Calculated properties

Nb$_2$IrPd (P4/mmm); r2SCAN meta-GGA; lattice constant a 2.825 Å; lattice constant c 8.015 Å; density 12.58 g/cm³; mean distance to the nearest neighbour 2.790 Å; shortest distance between two atoms 2.778 Å
ordered Hf$_{2.5}$Zr$_{0.5}$N$_2$O$_3$ (Cm); r2SCAN meta-GGA; lattice constant a 10.54 Å; lattice constant b 4.032 Å; lattice constant c 10.55 Å; β of the conventional cell 90.15 °
MgIn$_2$GeN$_4$ (I$\bar{4}$2m); r2SCAN meta-GGA; lattice constant a 4.839 Å; lattice constant c 9.291 Å
ScZrPd$_4$Ga$_2$ (P$\bar{6}$m2), Ag$_\text{Pd}$ defect (next to 3 Ga, 4 Pd, 3 Sc and 1 Zr), substituted fraction x = 1/16; r2SCAN meta-GGA; lattice constant a 4.293 Å; lattice constant c 8.572 Å; mean distance from the doped site to its 11 nearest neighbours 2.828 Å; change in volume per atom 0.560 %
Au$_5$In$_6$Sb$_4$ (P1); GGA-PBEsol; lattice constant a 4.660 Å; lattice constant b 8.079 Å; lattice constant c 10.53 Å
Fe$_3$PtNi$_3$ (I4mm), Cu$_\text{Ni}$ defect (next to 8 Fe and 4 Ni), substituted fraction x = 1/15; GGA-PBEsol; lattice constant a 2.557 Å; lattice constant c 24.83 Å; mean distance from the doped site to its 12 nearest neighbours 2.521 Å; change in volume per atom 0.270 %
Mg$_3$TaPd$_4$ (P4/mmm), vanadium-on-tantalum substitution, substituted fraction x = 1/4; r2SCAN meta-GGA; lattice constant a 2.963 Å; lattice constant c 14.31 Å; mean distance from the doped site to its 12 nearest neighbours 2.828 Å; change in volume per atom -0.264 %
Fr$_2$CuF$_6$ (Fm$\bar{3}$m); r2SCAN meta-GGA; lattice constant a 9.124 Å
K2Mo2O7 (P-1), S substituting for O (site 3 of 7), 1 in 28; HSE06 hybrid DFT; lattice constant a 7.187 Å; lattice constant b 7.370 Å; lattice constant c 7.745 Å; mean distance from the doped site to its nearest neighbour 2.186 Å; change in volume per atom 2.978 %
CsFeF$_4$ (P4/nmm); r2SCAN meta-GGA (remark: not the ground state); lattice constant a 7.808 Å; lattice constant c 6.489 Å [observed: a = 7.794, c = 6.553 Å (β, tetragonal, 298 K, X-ray diffraction)]
Fe$_2$CoGe (P4/mmm); GGA-PBEsol; lattice constant a 3.479 Å; lattice constant c 3.737 Å
ordered CuIn$_{0.75}$Al$_{0.25}$O$_2$ (P$\bar{3}$m1); r2SCAN meta-GGA; lattice constant a 3.191 Å; lattice constant c 23.21 Å
Ba$_3$V$_4$O$_{13}$ (C2/c), Br$_\text{O}$ defect (site 1 of 7), substituted fraction x = 1/26; HSE06 hybrid DFT; lattice constant a 15.88 Å; lattice constant b 9.479 Å; lattice constant c 10.13 Å; mean distance from the doped site to its 2 nearest neighbours 2.466 Å; change in volume per atom 4.916 %
Sc$_2$Fe$_3$Al (P6$_3$/mmc), Y$_\text{Sc}$ defect, substituted fraction x = 1/12; r2SCAN meta-GGA; lattice constant a 5.096 Å; lattice constant c 8.269 Å; mean distance from the doped site to its 16 nearest neighbours 3.043 Å; change in volume per atom 1.242 %
NbW$_2$SnS$_8$ (P3m1); r²SCAN+rVV10; lattice constant a 3.311 Å; lattice constant c 24.64 Å
barium vanadium sulfide (Cmc2$_1$); GGA-PBEsol; lattice constant a 6.645 Å; lattice constant b 11.40 Å; lattice constant c 5.502 Å; density 4.535 g/cm³; mean distance to the nearest neighbour 2.452 Å; shortest distance between two atoms 2.200 Å [observed: a = 6.757, b = 11.487, c = 5.599 Å (diffraction, on the paper's own axes); BaVS3 (hexagonal, P63/mmc): density = 4.28 g/cm³ (X-ray diffraction)]
ordered In$_{0.5}$Al$_{1.5}$BP$_3$ (P3m1); r2SCAN meta-GGA; lattice constant a 3.680 Å; lattice constant c 18.69 Å
SnGe5Si8 (R3m); r2SCAN meta-GGA; lattice constant a 3.953 Å; lattice constant c 68.08 Å
palmierite-type strontium orthovanadate, As$_\text{O}$ defect (2-fold site), substituted fraction x = 1/16; r2SCAN meta-GGA; lattice constant a 5.631 Å; lattice constant c 21.10 Å; change in volume per atom 5.675 %
ordered Si$_{3.5}$Ge$_{1.5}$C$_2$ (R3), N$_\text{C}$ defect (site 2 of 2), doped with 25% nitrogen; r2SCAN meta-GGA; lattice constant a 9.035 Å; lattice constant c 8.354 Å; mean distance from the doped site to its 4 nearest neighbours 1.967 Å; change in volume per atom -1.271 %
BaAl (R$\bar{3}$m), Tl$_\text{Al}$ defect, substituted fraction x = 1/14; r2SCAN meta-GGA; lattice constant a 4.598 Å; lattice constant c 28.03 Å; mean distance from the doped site to its 3 nearest neighbours 2.749 Å; change in volume per atom 0.803 %
GeBi$_2$S$_2$Te$_2$ (R3m); r²SCAN+rVV10; lattice constant a 4.121 Å; lattice constant c 40.32 Å; density 6.803 g/cm³; mean distance to the nearest neighbour 2.868 Å; mean spacing of the layers 13.44 Å
Rh$_3$Cu$_4$ (I4/mmm), Ag$_\text{Rh}$ defect (next to 8 Cu and 4 Rh), doped with 16.7% silver; r2SCAN meta-GGA; lattice constant a 2.715 Å; lattice constant c 24.20 Å; mean distance from the doped site to its 12 nearest neighbours 2.658 Å; change in volume per atom 1.582 %
ordered Cd$_{0.6}$Hg$_{0.4}$S$_{0.2}$Te$_{0.8}$ (R3m), In$_\text{Hg}$ defect (next to 4 Te), substituted fraction x = 1/8; r2SCAN meta-GGA; lattice constant a 4.564 Å; lattice constant c 55.74 Å; mean distance from the doped site to its 4 nearest neighbours 2.836 Å; change in volume per atom 0.696 %